WNi₄ (No. 87), ε_[100] = +2%, uniaxial
functional: OFR2
volume: 11.3 Å³ per atom
measured: unstrained WNi4 (I4/m): volume 11.67 Å³/atom (diffraction)

Mg₂BN₂Br (No. 15), at 4 GPa
functional: DFT-PBEsol
volume: 14.4 Å³ per atom

Sn₂Si₃Ge₃ (No. 8)
functional: Hartree-Fock+SOC
volume: 25.3 Å³ per atom

BaAgSi₃ (No. 107)
functional: DFT-PBEsol
volume: 20.2 Å³ per atom

In2Al2N3Sb (Pm), +3% biaxial strain in the (100) plane
functional: DFT (LDA)
volume: 16.8 Å³ per atom

WSTe (No. 164)
functional: DFT (LDA)
volume: 20.5 Å³ per atom

TaPd₂ (No. 63), +1.6% equibiaxial strain in (001)
functional: HISS+SOC
remark: doubtful
volume: 16.0 Å³ per atom
measured: unstrained TaPd2 (Immm): volume 15.36 Å³/atom (diffraction)

YN (No. 194)
functional: SCAN+rVV10
volume: 17.0 Å³ per atom
measured: YN (Fm-3m): volume 14.65 Å³/atom (diffraction)

rock-salt NbC, ε_[111] = +1.5%, uniaxial
functional: MEAM (force field)
volume: 11.9 Å³ per atom
measured: unstrained NbC (Fm-3m): volume 11.16 Å³/atom (diffraction)

CaBi2O6 (P-31m), -1% biaxial strain in the (0001) plane
functional: DFT-HSE06
volume: 14.6 Å³ per atom

Sn₃GeSi₂ (No. 44)
functional: DFT-r2SCAN
volume: 27.7 Å³ per atom

KAuC₂ (No. 131)
functional: r2SCAN+D4
volume: 24.1 Å³ per atom

LaZnPO (No. 166)
functional: DFT-PBEsol
volume: 17.9 Å³ per atom

In₄GaP₄Sb (No. 160)
functional: r2SCAN+D3(BJ)
volume: 26.0 Å³ per atom

B2 LiHg
functional: DFT (LDA)
volume: 16.6 Å³ per atom
measured: volume 17.76 Å³/atom (diffraction)

Zr₂InAl (No. 65)
functional: DFT-r2SCAN
volume: 20.6 Å³ per atom

InY₂Ag (No. 123)
functional: DFT-HSE06
volume: 25.4 Å³ per atom

Ti₄MoNi (No. 123)
functional: r2SCAN+rVV10
volume: 15.2 Å³ per atom

In₄NSb₃ (No. 156)
functional: vdW-DF
volume: 33.5 Å³ per atom

Cd₄S₃Se (No. 139)
functional: DFT-r2SCAN
volume: 21.0 Å³ per atom

AgAu (Pmma)
functional: EAM (force field)
volume: 16.9 Å³ per atom

Fr₂MgZnI₆ (No. 164)
functional: B3PW91
volume: 43.7 Å³ per atom

hexagonal MnCoGe (P63/mmc), -3% uniaxial strain along [11-20]
functional: SevenNet-0 (machine-learned potential)
volume: 12.3 Å³ per atom

TaNb₃Pd₄ (No. 139)
functional: DFT-PBEsol
volume: 15.8 Å³ per atom

In3Ga2P2Sb3 (R3m), -1% uniaxial strain along [0001]
functional: SevenNet-l3i5 (machine-learned potential)
volume: 29.6 Å³ per atom

LuInTe₂ (No. 160)
functional: DFT-r2SCAN
volume: 33.3 Å³ per atom

Te (P3121)
functional: DFT-PBEsol
remark: doubtful: it relaxed to a cell whose proportions differ from the given one's by over 8%
volume: 32.1 Å³ per atom
measured: volume 33.94 Å³/atom (diffraction)

MgHgS₂ (No. 160)
functional: PBEsol+D3(BJ)
volume: 23.6 Å³ per atom

ZrTe (P-6m2)
functional: DFT-PBEsol
volume: 23.3 Å³ per atom
measured: volume 23.68 Å³/atom (diffraction)

MgZn₅S₂Se₄ (No. 8), ε_[001] = -0.5%, uniaxial
functional: DFT-PBEsol
volume: 21.8 Å³ per atom

Na₄H₂O₂BrCl (No. 6), ε_[010] = -2%, uniaxial
functional: CAM-B3LYP
volume: 15.9 Å³ per atom

Al₃N₂P (No. 156)
functional: DFT (LDA)
volume: 12.9 Å³ per atom